Calculated properties

TiSi₂O₆ in C222, -2.4% axial strain along [010] at fixed cross-section
functional: DFT (PBE)
calculated VBM–CBM gap: 4.2 eV

VHfTaSe₆ in P3m1, +1.5% equibiaxial strain in (0001)
functional: PBE+D3(BJ)
calculated VBM–CBM gap: 0.0 eV

TaWMo₂N₄ in P3m1, uniaxial strain ε = -1% along [0001]
functional: DFT (PBE)
calculated VBM–CBM gap: 0.0 eV

Ge₆SiO₈ in P6₃mc, fixed Sn₆SiO₈ cell
functional: r²SCAN0
calculated VBM–CBM gap: 5.0 eV

PbCdSeTe in R3m
functional: HSE06@PBE
calculated VBM–CBM gap: 1.3 eV

NbTi₃O₈ in Pmm2, +4.5% equibiaxial strain in (100)
functional: r2SCAN meta-GGA
calculated VBM–CBM gap: 0.0 eV

ZrTiSiGe in Pm, uniaxial strain ε = -1.6% along [010]
functional: r2SCAN meta-GGA
calculated VBM–CBM gap: 0.0 eV

HfMoO5 in Pm, +3% biaxial strain in the (001) plane
functional: HSE06@PBE
calculated VBM–CBM gap: 2.3 eV

Ba₃N in P6₃/mcm
functional: r²SCAN+D4
calculated VBM–CBM gap: 0.0 eV
experimental value: band gap = 0 eV (metallic, no gap)

InGa₃Se₄ in P3m1
functional: HSE06@PBE
calculated VBM–CBM gap: 1.3 eV

Ta₂Nb₃VN₆ in P3m1, P3m1 ordered phase, 5% dissimilar pairs
functional: BLYP
calculated VBM–CBM gap: 0.0 eV

Zn₄Te₂SSe in Amm2, under an applied pressure of 2 GPa
functional: HSE06@PBE
calculated VBM–CBM gap: 1.9 eV

In₄AlP₄As in Cm, fixed In₄AlP₄Sb cell
functional: PBE0
calculated VBM–CBM gap: 1.7 eV

GeSi₂C₂Sn in Cm, uniaxial strain ε = +1.5% along [010]
functional: optB88-vdW
calculated VBM–CBM gap: 0.0 eV

Mo₅Ge₃ in I4/mcm, +1.6% equibiaxial strain in (001)
functional: DFT (PBE)
calculated VBM–CBM gap: 0.0 eV
experimental value: unstrained Mo5Ge3 (I4/mcm): band gap = 0 eV (metallic, no gap)

Al4As3Sb in Amm2
functional: DFT-LDA
calculated VBM–CBM gap: 0.7 eV